Calculated properties

DFT-LDA gives Janus SnSSe [No. 156] a calculated bandgap energy of 0.28 eV. In the lab, SnSSe (alloy, P-3m1) shows a band gap of 1.59 eV (nanostructure, diffuse reflectance). DFT (PBEsol) predicts that In$_{3}$GaAl$_{2}$Sb$_{3}$As$_{3}$ [No. 6] (superlattice with 2/2 periodicity) has a calculated bandgap energy of 0.00 eV. DFT (PBEsol) gives ZrWN$_{2}$ [No. 187] a calculated bandgap energy of 0.00 eV. optB88-vdW predicts that FeNiB$_{2}$ [No. 26] has a calculated bandgap energy of 0.00 eV. HSE06@PBE predicts that trigonal LN has a calculated bandgap energy of 5.46 eV. Experimentally, it has a band gap of 4.0 eV (approximate value). PBE+D3(BJ) predicts that a sheet of BiAsSe2Te (two layers, turned 180°, Te over Se) has a calculated bandgap energy of 0.42 eV. r2SCAN meta-GGA gives HgPbMg$_{2}$Se$_{4}$ [No. 156] (superlattice with 2/2 periodicity) a calculated bandgap energy of 0.76 eV. DFT (PBEsol) predicts that CsSnBrICl [P4/mmm] (1 + 1 superlattice) has a calculated bandgap energy of 0.00 eV.